Ge₃Si₅ in I4̄2m was studied in DFT-r2SCAN, where its mean atomic volume equals 21.0 A^3/atom.

Within HSE03, Mg₂ZnO₃ in I4/mmm (at 4 GPa) is found to have a computed Eg of 4.15 eV.

Within SevenNet-0 (machine-learned potential), IrPS in P213 is found to have a mean atomic volume of 15.4 A^3/atom.

Within DFT-PBEsol, LaS₂ in C2/m is found to have a mean atomic volume of 24.9 A^3/atom. Measurements on LaS2 (Pnma) find a volume of 22.93 Å³/atom (diffraction).

GaAlB₂N₄ in R3m (at 9 GPa) was studied in DFT-PBEsol (remark: without LO-TO splitting), where its highest Γ-point phonon frequency equals 1180 cm⁻¹.

Within r2SCAN+rVV10, MoGaOCl₄ in C2 (remark: doubtful) is found to have a conduction-band effective mass of 2.01 m₀.

SrSnP in P21/m was studied in DFT-r2SCAN, where its mean atomic volume equals 28.2 A^3/atom.

AgGeSb in P2₁3 was studied in DFT-PBEsol, where its mean atomic volume equals 22.2 A^3/atom.

Fe₃Sn in Immm was studied in MACE-MPA-0 (machine-learned potential), where its mean atomic volume equals 13.7 A^3/atom. When Fe3Sn (P63/mmc) is measured, the volume is 13.98 Å³/atom (diffraction).

KBa₂BiO₅ in Immm (-3% biaxial strain in the (010) plane) was studied in DFT-r2SCAN, where its energy difference ΔE with respect to the unstrained lattice equals 18.98 meV atom⁻¹ and its average in-plane normal stress (+ tensile, − compressive) equals -5.537 GPa.

Y2VAsO8 in I-4m2 was studied in SevenNet-l3i5 (machine-learned potential), where its bulk modulus equals 123 GPa.

In₃Ga in Pm3̄m was studied in DFT-HSE06 (remark: doubtful: it includes the strain energy of another functional's geometry), where its formation energy equals 0.05 eV/atom.

Within OFR2, Mg₂Zn₂STe₃ in Pmm2 (+3% uniaxial strain along [100], other dimensions held) is found to have an energy difference ΔE with respect to the unstrained lattice of 5.468 meV atom⁻¹ and a uniaxial stress σ (positive in tension) of 2.073 GPa.

Sb2S2Se in R-3m (at 3 GPa) was studied in HSE06+D3, where its computed minimum direct band gap equals 0.639 eV. Experimentally, Sb2S2Se (alloy, Pnma) has a band gap of 1.42 eV (film, optical transmission).

NbNi₄Ga in C2/m (+2% biaxial strain in the (010) plane) was studied in DFT-PBEsol, where its mean atomic volume equals 12.2 A^3/atom.

LiMoOsGa in F4̄3m (on the lattice of LiMoOsAl) was studied in DFT-r2SCAN, where its minimum optical phonon frequency ω_min at the Γ point (imaginary modes negative) equals 177.4 cm⁻¹.

Mo₂PtNi in Cmmm was studied in DFT-HSE06, where its density of electronic states g(E) within roughly 0.2 eV on either side of the Fermi level equals 0.613 states/eV per atom and its mean carrier speed at the Fermi energy equals 4.885 10⁵ m/s.

CuInSiS₄ in I4̄ was studied in DFT (LDA), where its mean atomic volume equals 20.4 A^3/atom.

NaLi2BiI6 in R3 was studied in DFT-HSE06 (remark: without LO-TO splitting), where its highest Γ-point phonon frequency equals 199 cm⁻¹.

GaAl2PSb2 in P3m1 was studied in DFT-PBEsol, where its mean atomic volume equals 25.9 A^3/atom.

Within DFT-PBEsol, Rb₂BeCdAs₂ in P4̄m2 is found to have a computed minimum direct band gap of 0.512 eV.

orthorhombic LaScO₃ in Pnma (+2.4% uniaxial strain along [010]) was studied in PET-MAD-S 1.6 (machine-learned potential), where its mean atomic volume equals 13.4 A^3/atom. In the lab, unstrained LaScO3 (Pnma) shows a volume of 13.31 Å³/atom (diffraction).

SrPt₂As₂ in I4/mmm was studied in DFT-r2SCAN, where its mean atomic volume equals 20.7 A^3/atom.

Within PET-OMat-S (machine-learned potential), SrMoF₆ in P312 is found to have a minimum optical phonon frequency ω_min at the Γ point (imaginary modes negative) of 57.86 cm⁻¹.